Simulation summary

In experiments on CoO2 (Cm), the volume is 10.12 Å³/atom (diffraction). When CoO2 in I4/m is calculated with r2SCAN meta-GGA, the cell volume per atom is 10.3 Å3/atom.

Experimentally, GaAgTe2 (I-42d) has a formation enthalpy of -140.2 kJ/mol. When chalcopyrite GaAgTe$_{2}$ is calculated with r2SCAN meta-GGA, the heat of formation is -0.34 eV atom⁻¹.

We ran r²SCAN+U on CeNaRb$_{2}$F$_{6}$ in Fm$\bar{3}$m, no. 225 and found that its calculated minimum direct band gap is 2.34 eV.

When Zn0.8Mg0.2O (alloy, Fm-3m) is measured, the smallest direct gap is 4.73 eV (film, abstract says band gap). When Zn$_{4}$MgO$_{5}$ in P3m1, no. 156 is calculated with HSE06 hybrid DFT, the calculated minimum direct band gap is 2.71 eV, the crystal density is 5.10 g cm⁻³ and the signed distance to the hull of all other phases (positive above) is 17 meV/atom.

Measurements on Mo3Te4 (R-3) find a volume of 24.94 Å³/atom (293 K, diffraction). When Mo$_{3}$Te$_{4}$ in R$\bar{3}$, no. 148 is calculated with DFT (PBEsol), the cell volume per atom is 24.7 Å3/atom.

We ran HSEsol on CaTiTeO6 in P312 and found that its calculated minimum direct band gap is 4.75 eV, its calculated E$_{g}$ (with SOC) is 4.43 eV and its crystal density is 4.60 g cm⁻³.

We ran r2SCAN meta-GGA on GaNi$_{6}$Te$_{2}$ in I$\bar{4}$m2, no. 119 and found that its incompressibility is 125 GPa.

We ran HSE06 hybrid DFT on CoZnSi$_{2}$O$_{6}$ in C2/c, no. 15 and found that its cell volume per atom is 11.2 Å3/atom.

When Ti3NiAl2N in Fd-3m is calculated with r2SCAN meta-GGA, the surface energy of the most stable facet and termination is 2.01 J/m^2 and the work function Φ for the most stable facet and termination is 4.36 eV.

We ran r2SCAN meta-GGA on Hf$_{3}$B$_{3}$C in Cmcm, no. 63 (face: (0 1 0)) and found that its γ_(010) for the most stable termination is 2.12 J/m^2.

When Bi2GeTe4 (R-3m) is measured, the formation enthalpy is -149.8 kJ/mol, or -0.2218 eV/atom (powder, 298 K, EMF of concentration cells). When Bi$_{2}$GeTe$_{4}$ in R$\bar{3}$m, no. 166 is calculated with HSE06+D3, the heat of formation is -0.20 eV atom⁻¹.

We ran r2SCAN meta-GGA on Ni$_{4}$LiO$_{5}$ in C2/m, no. 12 and found that its incompressibility is 188 GPa.

When the (221) surface plane of TaZr$_{2}$Ge$_{2}$ in P4/mbm, no. 127 is calculated with r²SCAN+rVV10, the surface formation energy is 2.29 J/m^2.

When Na3SI in Pnma is calculated with r²SCAN+rVV10, the heat of formation is -1.31 eV atom⁻¹.

We ran r2SCAN meta-GGA on Zr3InC in Pm-3m and found that its shear modulus of elasticity is 80.3 GPa and its modulus of elasticity is 202 GPa.

We ran r²SCAN+rVV10 on Cu$_{3}$GeS$_{4}$ in I$\bar{4}$2m, no. 121 and found that its elongation of the Wulff shape is 1.04, its ECS flatness is 1, its area-weighted mean surface energy from the Wulff construction is 0.755 J/m^2, its 5 nm particle formation energy is -0.326 eV atom⁻¹ and its Wulff shape sphericity Ψ is 0.96.